First-principles data

crystal, symmetry, case, experiment, functional, remark, result
orthorhombic BaH2, -, -1.2% strain applied along the [100] axis, -, PBEsol, -, "energy relative to the unstrained cell 0.306 meV/atom; uniaxial stress, positive in tension -0.350 GPa"
1T-Cl2Fe, -, initial space group C2/m, -, PBEsol, doubtful: it includes the strain energy of another functional's geometry, energy relative to the R-3m structure 0.78 meV/atom
Ta3NbWMo3, Cmm2, +0.5% biaxial strain in the (001) plane, -, PET-OMAD-S (machine-learned potential), -, volume 16 Å³ per atom
TaNbRu5Co, Pmm2, -, -, r2SCAN, -, density of states within about 0.2 eV of the Fermi level 1.025 states/eV per atom; spin polarisation near the Fermi level -15.88 %; largest spin moment on one atom 1.376 μB
orthorhombic RbSSeTi, Pmm2, constrained to the KTiSSe lattice, -, PBE, -, magnetic moment 0.2 μB per atom
rhombohedral MgPbSSe, R3m, -, -, PBE, -, elastic Debye temperature 165.1 K
trigonal CoCs2F6Li, P-3m1, -, -, r2SCAN, -, "theoretical gap between filled and empty bands at the mesh's k-points, which can be wider than the band gap (0 if under 0.1 eV) 0.85 eV"
monoclinic N5Nb2Ta2Ti, C2/m, (010) plane strained biaxially by +1%, -, r²SCAN+SOC, -, density of states within about 0.2 eV of the Fermi level 0.339 states/eV per atom
In2GaAl2Sb5, Imm2, -, -, MACE-MPA-0 (machine-learned potential), -, formation energy -0.1 eV per atom
rhombohedral ordered Cd0.2Hg0.2Zn0.6S, R3m, -, -, PBEsol, -, hole mass (harmonic mean over directions) 0.334 m_e
tetragonal CuO2Sn, I4mm, -, -, LDA, -, bulk modulus 101 GPa
PrSbTe, P4/nmm, -, -, PBE, doubtful, density of states within about 0.2 eV of the Fermi level 1.662 states/eV per atom
Sr3HfTiO7, I4mm, -, -, PBE, -, theoretical smallest direct gap 2.149 eV
monoclinic CuZr2, C2/m, (010) plane strained biaxially by -3.6%, -, PBE, -, density of states within about 0.2 eV of the Fermi level 1.064 states/eV per atom
wurtzite TeZn, -, -, volume = 27.59 Å³/atom (diffraction), Stillinger-Weber (force field), -, volume 28 Å³ per atom
Cs3FeO3, P21/c, -, -, r2SCAN, -, largest spin moment on one atom 3.890 μB
InAlSb2, P3m1, +1.2% biaxial strain in the (0001) plane, -, SevenNet-0 (machine-learned potential), -, "energy relative to the unstrained cell 1.953 meV/atom; mean in-plane stress, positive in tension 0.789 GPa"
tetragonal O5SbTa, I4mm, -, -, vdW-DF-cx, doubtful: it includes the strain energy of another functional's geometry, formation energy -1.9 eV per atom
monoclinic ordered Ta0.5Nb0.5W, C2/m, "ordering with C2/m symmetry, 44% of pairs unlike", -, PET-MAD-S 1.6 (machine-learned potential), -, volume 17 Å³ per atom
YTi2S4I, P4/mmm, -, -, PBEsol+SOC, doubtful: it includes the strain energy of another functional's geometry, formation energy -1.4 eV per atom
monoclinic CNa2O3, C2/m, (001) plane strained biaxially by +1.5%, "CNa2O3 (C2/m): highest zone-centre phonon = 1425 cm⁻¹ (film, 80 K, infrared absorption)", r2SCAN, without LO-TO splitting, highest zone-center phonon 1446 cm⁻¹
trigonal MoO9S2, P-3m1, -, -, MACE-MPA-0 (machine-learned potential), -, lowest optical phonon at the zone centre (negative if imaginary) -521.0 cm⁻¹
tetragonal N2VZr, P4/mmm, -, -, WC, doubtful, spin polarisation near the Fermi level 35.68 %; largest spin moment on one atom 0.783 μB
tetragonal BiCa2O6Sc, P4/mmm, -, -, PBEsol, -, formation energy -2.3 eV per atom